Calculated properties

Calculations on MgInAlO₄ (R3m) (+1% [11̄00] uniaxial strain) with PBEsol yield a calculated Eg^dir of 2.769 eV.
Calculations on ordered WGe₀.₅Si₁.₅ (I4₁md) (+1% [001] uniaxial strain) with r2SCAN yield a V/N of 13.9 Å³/atom.
With LDA, we obtain for Hg₂H (P3̄m1) (cell parameters taken from Ag₂H) a mean nearest-neighbor separation of 2.110 Å and a Hg-site bond length averaged over the 3 nearest neighbours of 2.110 Å.
With PBEsol, we obtain for Fe₂CoPd (Pmmm) a mass density of 9.535 g cm⁻³, a mean nearest-neighbor separation of 2.485 Å, a cell length a of 2.655 Å, a lattice parameter b of 3.418 Å, a c-axis length of 5.316 Å and a Pd-site bond length averaged over the 12 nearest neighbours of 2.620 Å.
Calculations on Sn2SeH2 (C2/m) with rev-vdW-DF2 yield a K0 of 16 GPa.
Calculations on PF₄Br (P4/nmm) with PET-MAD-S 1.6 (machine-learned potential) yield a V/N of 18.2 Å³/atom.
With optB88-vdW, we obtain for ordered ReW₀.₅Mo₀.₅Te₄ (Pm) (at 3 GPa) an electronic DOS in a window of about ±0.4 eV centered on the Fermi energy of 0.409 states/eV per atom.
Calculations on Ni₃Sn₂Sb₂ (C2/m) (-0.5% [001] uniaxial strain) with PET-OMat-S (machine-learned potential) yield a V/N of 18.4 Å³/atom.
Calculations on Ge (I4/mmm) with PBEsol yield a mass density of 4.981 g cm⁻³, a mean nearest-neighbor separation of 2.448 Å, a cell length a of 6.947 Å, a c-axis length of 4.013 Å and a Ge-site bond length averaged over the 4 nearest neighbours of 2.465 Å. Experiment gives Ge (α, Fd-3m) a density of 5.32 g/cm³.
Calculations on RbSO2F (P21/m) (-1% biaxial strain in the (001) plane) with PBEsol yield a cell length a of 4.678 Å, a lattice parameter b of 5.869 Å, a c-axis length of 7.140 Å, a mass density of 2.976 g cm⁻³, a mean nearest-neighbor separation of 1.825 Å and a shortest bond length from S to its first coordination sphere of 1.476 Å. When RbSO2F (P21/m) is measured, a = 7.175, b = 5.859, c = 4.842 Å (on the paper's own axes).
Calculations on InGa₅As₃Sb₃ (Cm) with PBEsol (remark: without LO-TO splitting) yield a highest-frequency Γ mode without LO–TO splitting of 252 1/cm.
Calculations on ordered In₀.₂₅Ga₀.₁₂₅Al₀.₆₂₅N (P3m1) (biaxial ε∥ = +1.6%, (0001) plane) with PET-MAD-S 1.6 (machine-learned potential) yield a strain-induced change in total energy of 6.967 meV atom⁻¹ and an average in-plane stress (σxx + σyy)/2 (tensile > 0) of 5.791 GPa.
With WC, we obtain for Nb (Im-3m) an electronic DOS in a window of about ±0.2 eV centered on the Fermi energy of 1.535 states/eV per atom and an average vF of 5.582 10⁵ m/s.
With PBEsol0, we obtain for CuAu-ordered CuInSe₂ (at 2 GPa) a calculated Eg^dir of 0.785 eV. In the lab, CuInSe2 (chalcopyrite, I-42d) at ambient pressure shows a band gap of 1.02 eV (approximate).
With PBEsol, we obtain for PbFeO₃ (Pm3̄m) a mass density of 9.241 g cm⁻³, a mean nearest-neighbor separation of 2.070 Å, a cell length a of 3.823 Å and a Pb-site bond length averaged over the 12 nearest neighbours of 2.704 Å.
Calculations on rock-salt RbF (Fm-3m) with PBEsol yield a V/N of 22.3 Å³/atom. In the lab, it shows a volume of 22.43 Å³/atom (diffraction).
Calculations on chalcopyrite CuAlS2 (I-42d) with PBE yield an effective mass of electrons of 0.21 m_e. Measurements on CuAlS2 (I-42d) find an electron mass of 0.12 m_e (single crystal, exciton reflectivity analysis).
Calculations on SnO (P6₃mc) with r2SCAN (remark: doubtful: it includes the strain energy of another functional's geometry) yield a formation energy of -0.79 eV/atom. In the lab, SnO (P4/nmm) shows a formation enthalpy of -285.8 kJ/mol (298 K, Barin thermochemical tables).
With PBE, we obtain for YAlN₂ (Ima2) a directionally averaged hole effective mass (harmonic mean) of 2.582 m_e and a relative energy vs. R3m ordering of -18.96 meV atom⁻¹.
Calculations on BaPbSn2O6 (Amm2) (-1.6% biaxial strain in the (001) plane) with PET-OMat-S (machine-learned potential) yield a strain-induced change in total energy of 6.491 meV atom⁻¹ and an average in-plane stress (σxx + σyy)/2 (tensile > 0) of -4.617 GPa.
With PBEsol, we obtain for CSi₃ (P4̄m2) a mass density of 2.741 g cm⁻³, a mean nearest-neighbor separation of 2.052 Å, a cell length a of 3.412 Å, a c-axis length of 5.009 Å and a C-site bond length averaged over the 4 nearest neighbours of 1.978 Å.
With PBE, we obtain for Fe (I4/mmm) an electronic DOS in a window of about ±0.4 eV centered on the Fermi energy of 1.281 states/eV per atom, a VRH shear modulus G of 119.0 GPa, a Young's modulus E in the Hill approximation of 295.8 GPa, a highest spin magnetic moment among all atomic sites of 1.588 Bohr magnetons, a polycrystalline Poisson's ratio ν (Hill average) of 0.243 and a polycrystalline P-wave velocity of 6.378 km/s. In experiments on Fe (Im-3m), the Young's modulus is 211 GPa (electrolytic iron) and the longitudinal speed of sound is 5950 m/s (polycrystal, electrolytic). In experiments on Fe (bcc, Im-3m), the shear modulus is 83 GPa. In experiments on Fe (fcc, Fm-3m), the ordered moment is 0.7 μB (for Fe, metastable fcc phase). In experiments on Fe (α), the Poisson's ratio is 0.29 (298 K, isotropic solid).
Calculations on 3C-SiC (biaxial ε∥ = -2%, (001) plane) with PBE yield a mass density of 3.258 g cm⁻³, a mean nearest-neighbor separation of 1.880 Å, a shortest bond length from C to its first coordination sphere of 1.880 Å, a longest C–neighbour distance in the first coordination sphere of 1.880 Å and a lattice strain Δd/d0 of the (001) planes of 1.300 %. In experiments on unstrained SiC (3C, F-43m), the density is 3.22 g/cm³ (300 K).
With PBEsol, we obtain for RuPtNi6Si8 (Pm) a formation energy of -0.61 eV/atom.